Calculated properties

ordered Ge0.75Si0.25 [#11] ((001)-plane biaxial strain: +2%, cell clamped out of plane) was studied in HSE06 hybrid DFT, where its calculated energy gap equals 0.41 eV.
As measured, Bi7O5F11 (C2) has a band gap of 4.05 eV (UV-vis diffuse reflectance). Bi7O5F11 [#5] was studied in HSE06 hybrid DFT, where its calculated Eg^dir equals 5.250 eV.
Within DFT (PBEsol), FeCoIn [#194] is found to have a DOS within ~0.2 eV of EF of 0.856 states/eV per atom, a spin polarization ratio near the Fermi energy of -37.29 % and a maximum spin magnetic moment on a single atom of 2.625 μB.
Within r2SCAN meta-GGA, Ta2Al3 [#63] is found to have a DOS within ~0.2 eV of EF of 0.553 states/eV per atom.
Experimentally, C6H8O5 (P2/c) at ambient pressure has a volume of 8.54 Å³/atom (203 K, diffraction). C6H8O5 [#13] (under an applied pressure of 3 GPa) was studied in MACE-MPA-0+D3(BJ) (machine-learned potential), where its volume equals 7.9 A^3/atom.
Within HSEsol, ordered Hg0.75Zn0.25Te [#38] (remark: doubtful: it includes the strain energy of another functional's geometry) is found to have an energy relative to the I-42m ordering of 7.173 meV/atom.
Within SCAN+rVV10, ordered Zn0.5Cd0.5As4 [#2] is found to have a DOS within ~0.2 eV of EF of 0.059 states/eV per atom.
Within PBEsol+DMFT, MnPb4 [#69] (remark: not the ground state) is found to have a maximum dynamically screened moment of a d shell in the paramagnetic state of 3.324 μB and a largest instantaneous d-shell moment m_inst of 3.494 μB.
Within HSE06 hybrid DFT, Sc3BiN [#221] (using the Sc3InN cell parameters) is found to have a DOS within ~0.2 eV of EF of 0.621 states/eV per atom, a G_VRH of 59.70 GPa, a polycrystalline Young's modulus (Hill) of 153.3 GPa, a C11 of 194.2 GPa, a C12 of 80.35 GPa and a C44 of 61.61 GPa.
C10H5Cl2NO2 [#2] (under an applied pressure of 3 GPa) was studied in evGW0@r²SCAN, where its calculated energy gap equals 4.89 eV.
Experiment gives unstrained Ni3Sn4 (C2/m) a volume of 17.86 Å³/atom (diffraction). Within DFT (PBEsol), Ni3Sn4 [#12] (uniaxial strain ∥ [100]: -3.6%) is found to have a volume of 17.2 A^3/atom.
Na3Mn2BiO6 [#5] was studied in mBJ, where its net magnetic moment μ equals 0.00 μB/atom.
Y4Sb3Bi [#47] was studied in PET-OMat-S (machine-learned potential), where its volume equals 30.4 A^3/atom.
When W2FeB2 (P4/mbm) is measured, a = 5.69, c = 3.162 Å (ordered U3Si2 type, high-temperature form, X-ray powder diffraction). Within DFT (PBEsol), W2FeB2 [P4/mbm] is found to have a unit cell dimension a of 5.710 Å, a lattice parameter c of 3.157 Å, a density of 14.36 g/cm3 and a mean NN distance of 2.118 Å.
CoPdNi [Imm2] (-0.8% biaxial strain in the (001) plane) was studied in EAM (force field), where its volume equals 12.4 A^3/atom.
Within EV93, C4H9N7 [#11] (remark: doubtful) is found to have an electron effective mass of 2.49 m_0.
Pt2Te [#194] was studied in DFT-LDA, where its DOS within ~0.2 eV of EF equals 0.481 states/eV per atom.
AgAuCl4 [#12] was studied in r²SCAN+D3(BJ), where its threshold energy for strong absorption (10 per micrometer) equals 1.041 eV, its reflectivity at 589 nm equals 15.10 %, its n(589 nm) equals 2.266, its 589 nm extinction coefficient equals 0.092, its n(193 nm) equals 2.167 and its 193 nm extinction coefficient equals 0.385.
Within HSE06 hybrid DFT, Ta4ReS10 [#8] (using the Ta4ReSe10 cell parameters) is found to have a DOS within ~0.4 eV of EF of 0.152 states/eV per atom, a spin polarization ratio near the Fermi energy of -8.80 % and a maximum spin magnetic moment on a single atom of 0.511 μB.
Within r2SCAN meta-GGA, V3AuN [#221] (remark: doubtful: it includes the strain energy of another functional's geometry) is found to have an E_form of -0.63 eV atom⁻¹.
Experimentally, SnO (P4/nmm) has a volume of 17.46 Å³/atom (diffraction). Within rev-vdW-DF2, SnO [#31] is found to have a volume of 19.0 A^3/atom.
CsLaPbF6 [#150] (ordered P3 structure with 40% unlike-atom pairs) was studied in DFT (PBEsol), where its energy relative to the P3 ordering with 60% unlike pairs equals 7.193 meV/atom.
Within DFT (PBEsol), half-Heusler TiPtSn is found to have a Poisson's ratio (Hill) of 0.323, a longitudinal sound velocity vl (polycrystalline) of 4.752 km s⁻¹, a transverse wave speed cT in a polycrystalline solid of 2.429 km s⁻¹ and a Debye temperature from elastic constants of 301.3 K.
Within DFT (PBEsol), Fe6Co2PtNi [#99] is found to have a unit cell dimension a of 2.744 Å, a lattice parameter c of 15.33 Å, a density of 10.16 g/cm3 and a mean NN distance of 2.449 Å.